Calculated properties

[OFR2] ScZrRuIr (F-43m) (remark: doubtful: it includes the strain energy of another functional's geometry): ΔE_f = -0.87 eV/atom
[r2SCAN meta-GGA] monoclinic SnTiS₄(001) slab (P2₁/c), film 6.1 angstroms in thickness: mean distance to the closest neighbouring atom = 2.326 Å, distance between the top and bottom atomic planes of the slab = 5.268 Å, min. internuclear distance = 2.059 Å
[r2SCAN meta-GGA] BaSrHgSn (F-43m), Si substituting for Sn, 1 in 8: cell parameter a = 8.223 Å, average bond length at the dopant site (8 nearest neighbors) = 3.473 Å, volumetric strain based on volume per atom = -1.242 %
[r2SCAN meta-GGA] rhombohedral Ni₃Pd₃Co(112̄0) slab (R3m), film 3.9 angstroms in thickness: magnetic moment per atom = 0.85 Bohr magnetons per atom
[HSE06 hybrid DFT] orthorhombic ZnCd₂Se₃(010) slab (Imm2), film 12.6 angstroms in thickness: theoretical E_g (direct) = 2.123 eV [experiment: bulk ZnCd2Se3 (alloy, P63mc): band gap 1.99 eV (295 K, photoluminescence)]
[r2SCAN+rVV10] triclinic Ni₂Pd₁₃ (P1̄), neutral Pd monovacancy (site 4 of 7), nickel-rich, 30 atoms/cell (remark: doubtful: it includes the strain energy of another functional's geometry): E_f = 1.57 eV
[HSE03] hexagonal Pd₃Ta (P6₃/mmc): theoretical bandgap = 0.00 eV
[WC] tetragonal SnSr₄P (P4/mmm) (remark: doubtful: it includes the strain energy of another functional's geometry): ΔE_f = -0.73 eV/atom
[DFT (PBEsol)] Ruddlesden–Popper Sn₂Ba₃O₇, Hf incorporated on the Sn sublattice, 1/4 substitution: energy of substitution = -5.65 eV
[HISS] tetragonal Zn₂Cu₄Y(101) slab (I4/mmm), film 11.6 angstroms in thickness: theoretical bandgap = 0.00 eV
[HSE06 hybrid DFT] Mn3P (Cmcm), (001) surface, 5.2 Å film (remark: not the ground state): theoretical bandgap = 0.00 eV [experiment: bulk Mn3P (I-4): band gap 0 eV (a metal, no gap)]
[r2SCAN meta-GGA] Y4ZrN5 (I4/m): density of electronic states g(E) within roughly 0.4 eV on either side of the Fermi level = 0.144 states/eV per atom
[r2SCAN meta-GGA] tetragonal Al₂TiTa (P4/mmm): density of electronic states g(E) within roughly 0.4 eV on either side of the Fermi level = 0.605 states/eV per atom
[DFT (PBEsol)] ScMnSi (P4/nmm): density of electronic states g(E) within roughly 0.2 eV on either side of the Fermi level = 0.793 states/eV per atom, spin polarisation near the Fermi level = -18.18 %, maximum site-projected spin moment = 1.933 Bohr magnetons
[DFT (PBEsol)] LiNbO2 (P63/mmc): cell parameter a = 2.891 Å, c-axis lattice parameter = 10.39 Å [experiment: a = 2.921, c = 10.459 Å (diffraction)]
[N12-SX] KScSe2 (P-3m1), (11-20) surface, 13.7 Å film (remark: doubtful: it includes the strain energy of another functional's geometry): surface energy per unit area = 0.50 J/m²
[r2SCAN+rVV10] triclinic NiNa₄TeO₆ (P1̄), neutral O monovacancy (site 3 of 6), 48-atom host supercell, chemical potentials taken from the elemental phases: E_f = 3.48 eV
[HSE06 hybrid DFT] wurtzite manganese monotelluride(112̄0) slab, film 4.4 angstroms in thickness (remark: not the ground state; doubtful: this k-mesh is coarse for a metal): valence band maximum below the vacuum level = 5.52 eV [experiment: MnTe (P63mc): ionisation energy 5 eV (film, UPS work function plus XPS valence-band maximum)]
[HSE06 hybrid DFT] cubic MnK₂H₆(110) slab (Fm3̄m), film 8.6 angstroms in thickness: distance between the top and bottom atomic planes of the slab = 7.864 Å, min. internuclear distance = 1.635 Å
[HSE06 hybrid DFT] MgLuNO (P4/mmm): average volume per atom = 11.9 A^3/atom
[HSE06 hybrid DFT] triclinic ordered Li₀.₅Na₀.₅PbBr₀.₅Cl₂.₅ (P1): average volume per atom = 28.1 A^3/atom
[DFT-LDA] tetragonal Ga₂GeTe (I4̄2d) (remark: doubtful: the gap is so narrow that the bands may be crossed or inverted): theoretical E_g (direct) = 0.028 eV
[WC] Ti3Ni4 (R-3): density of electronic states g(E) within roughly 0.4 eV on either side of the Fermi level = 0.895 states/eV per atom
[rev-vdW-DF2] monoclinic MnRhSe₄ (P2/m), sheet, N = 2 layers (remark: doubtful: this method may have relaxed the cell to another structure than the given one): magnetic moment per atom = 0.35 Bohr magnetons per atom
[PET-OMat-S (machine-learned potential)] Ba4Cu3 (C2/m): average volume per atom = 38.3 A^3/atom
[DFT (PBEsol)] orthorhombic Ga₃Zn₃Zr₂ (Pmmm), neutral Ga monovacancy (next to 2 Ga, 6 Zn and 4 Zr), 32-atom supercell: density of electronic states g(E) within roughly 0.4 eV on either side of the Fermi level = 0.334 states/eV per atom
[HSE06 hybrid DFT] trigonal Sn₂Pd₆P (P31m), As incorporated on the Sn sublattice, 1/12 substitution: energy of substitution = 0.91 eV
[DFT (PBEsol)] trigonal ordered Sn₀.₂₅Ge₀.₃₁₂₅Si₀.₄₃₇₅ (P3m1), Pb incorporated on the Si sublattice (site 5 of 7), 1/21 substitution: energy of substitution = 0.44 eV
[HSE06 hybrid DFT] NaCl-type barium polonide: cell parameter a = 7.180 Å, density = 6.215 g/cm^3, mean distance to the closest neighbouring atom = 3.590 Å, mean nearest-neighbour (NN) distance of barium for a coordination number of 6 = 3.590 Å [experiment: a = 7.119 Å, density 6.3 g/cm³ (halite type)]
[r2SCAN meta-GGA] tetragonal Ir₃Si (I4/mcm), Bi incorporated on the Ir sublattice (12-fold site), 1/24 substitution: density of electronic states g(E) within roughly 0.4 eV on either side of the Fermi level = 0.478 states/eV per atom
[r2SCAN meta-GGA] trigonal Mn₉Si₂Ge (P3̄m1): Hill-averaged Poisson ratio = 0.058, polycrystalline P-wave velocity = 5.208 km/s, polycrystalline transverse sound velocity = 3.567 km/s, elastic-constant Debye temperature T_D = 493.3 K
[rVV10] tetradymite-type Sb₂SeTe₂: theoretical E_LUMO − E_HOMO = 0.130 eV